r²SCANh gives AgGaO2 (space group Pna21) a magnetization M of 0.00 μ_B/atom. r2SCAN predicts that the (2 0 1) surface of Fe7Ni5 (space group Cmmm, no. 65) has a surface energy per unit area of 2.29 J/m2. r²SCAN, without spin-orbit coupling, over all directions predicts that Ag2MgSiS4 (space group I-42m, no. 121) has an electron effective mass m* of 0.27 mₑ. r²SCAN+U gives CrVO4-type TiPO4 (space group Cmcm, no. 63) a bulk elastic modulus of 106 GPa. When TiPO4 (Cmcm) is measured, the bulk modulus is 72 GPa (single crystal, room-temperature X-ray diffraction under pressure). PBEsol predicts that Ti3V2Si3 (space group P63/mcm) has an average energy of a set of vacancies of 2.78 eV. band alignment (HSE06, as a correction to r²SCAN+rVV10) predicts that the (001) surface of LaCoN3 (space group C2/m) (remark: about 1.4 eV less on a face of like energy) has a lower of the HSE06 electron and hole injection barriers from InP of -0.66 eV and a HSE06 valence band offset (hole barrier) from InP at the most stable surface of -0.66 eV. r2SCAN predicts that the (10-10) surface of GdCu5 (space group P6/mmm) has a r²SCAN adsorption energy of H2O of -0.91 eV, a r²SCAN adsorption energy of NH3 of -0.95 eV and a r²SCAN relative adsorption energy ΔΔE_ads(H2O − NH3) of 0.035 eV. rev-vdW-DF2 predicts that ScGeTe4 (space group Cmc2_1, no. 36) has a V/N of 29.3 Å³ per atom.